DFT results

Calculations on In4Al5Ni6 [R3, #146] with DFT (PBE) yield an E_f of -0.4 eV/atom.
Calculations on neutral Se on the Pb site (Se(Pb)) (next to 4 S and 2 Se) in Pb2SSe [P4/mmm, #123] (32-atom host supercell, chemical potentials taken from the elemental phases) with MACE-MPA-0 (machine-learned potential) yield a defect formation energy of 2.4 eV.
With DFT (PBE), we obtain for the hexagonal close-packed Pd (10-10) surface (4.8 Å thick film) an average nearest-neighbor distance of 2.701 angstrom, a slab thickness d between the centres of the outermost atoms of 2.357 angstrom and a shortest nearest-neighbor distance of 2.701 angstrom.
With r2SCAN+D3(BJ), we obtain for ZnCd2MgSe4 [I-4, #82] a maximum phonon frequency at Γ (simulation cell) of 297.6 cm⁻¹.
Calculations on SnZrHf2O8 [I-42m, #121] with SevenNet-l3i5 (machine-learned potential) yield a maximum phonon frequency at Γ (simulation cell) of 691.9 cm⁻¹.
With DFT (PBEsol), we obtain for a (0001) surface slab of Cu (~15 Å thick, outermost Cu replaced by Au) a theoretical Eg of 0.0 eV.
With rev-vdW-DF2, we obtain for MnBi2Te4 [R-3m] a theoretical Eg of 0.4 eV. As measured, it has a band gap of 0.17 eV (single crystal, 30 K, infrared interband onset).
Calculations on a neutral Al-on-Ga antisite in InGaAl2N4 [Pm] (32-atom cell, from the pure elements) with DFT (PBE) yield a defect formation energy of -1.9 eV.
Calculations on Al2AsP [P-4m2, #115] with PET-MAD-S 1.6+D3(BJ) (machine-learned potential) yield a Voigt–Reuss–Hill shear modulus of 43.56 GPa, a VRH Young's modulus of 109.5 GPa, a mixing energy relative to AlAs and AlP in the F-43m structure of 7.380 meV per atom, a Voigt-Reuss-Hill Poisson ratio ν_VRH of 0.256, a longitudinal acoustic velocity (polycrystalline average) of 6.545 km s⁻¹ and a shear sound speed (polycrystalline) of 3.747 km s⁻¹.
Calculations on Sn4CuAu3 [C2/m, #12] with PET-OMAD-S (machine-learned potential) yield an average volume per atom of 21 Å³ per atom.
With DFT (PBE), we obtain for the GaIn4PAs4 (010) surface [Imm2, #44] (8.4 Å thick film) an IP of 4.8 eV.
Calculations on the (110) surface of WFe2Al [Fm-3m] (6.2 Å film) with r2SCAN meta-GGA (remark: not the ground state; doubtful: it includes the strain energy of another functional's geometry) yield a specific surface energy of 2.7 J m-2.
Calculations on the fluorite-type NiSi2 (111) surface (6.3 Å thick film) with DFT (PBEsol) yield a N(E) within ~0.2 eV of EF of 0.443 states/eV per atom.
Calculations on a neutral missing Zr atom (v(Zr)) in ZrHfO4 [Cmmm, #65] (24-atom host supercell, chemical potentials taken from the elemental phases) with DFT (PBE) yield a defect formation energy of 16.6 eV.
With HSEsol, we obtain for a two-dimensional structure of Sb2S3 [R-3m, #166] (1-layer) an IP of 6.2 eV.
Calculations on MoWSi4 [C2/m, #12] with DFT (PBE) yield a lowest optical-branch frequency at the BZ center (negative for an imaginary mode) of 114.2 cm⁻¹.